Simulation summary

| Formula | Symmetry | System | experiment | Functional | Formation energy [eV/atom] |
|---|---|---|---|---|---|
| HgCd7In16Br32 (mercury cadmium indium bromide) | C2/m | - | - | HSEsol | -0.78 |
| Mn-Al compound Mn3Al5 | P4/mmm | spin-unpolarized | - | DFT-r2SCAN | -0.01 |
| PbDy4Te3 (lead dysprosium telluride) | Cmmm | - | - | r2SCAN+rVV10 | -1.39 |
| Ca2Ga2S3Se2 | P-3m1 | - | - | DFT-HSE06 | -1.43 |
| SrNiHf7O16 (strontium nickel hafnium oxide) | P1 | - | - | DFT-r2SCAN | -3.48 |
| W-Pd compound W31Pd | Fm-3m | - | - | DFT-r2SCAN | 0.05 |
| 2H-S2W | P63/mmc | - | formation enthalpy -259.4 kJ/mol (thermochemical tables) | DFT-r2SCAN | -0.91 |
| LiNbO3-type ZnSnO3 | R3c | - | - | r2SCANh | -1.75 |
| Lu-In compound LuIn2 | Cmmm | - | - | DFT-r2SCAN | -0.47 |
| cubic spinel CuIn5S8 | - | - | - | r2SCAN+rVV10 | -0.75 |
| NaHoO2 (sodium holmium oxide) | C2/c | - | - | r2SCAN+rVV10 | -3.15 |
| Li-Ba-Cu compound LiBa2Cu | P63/mmc | - | - | vdW-DF-cx | 0.03 |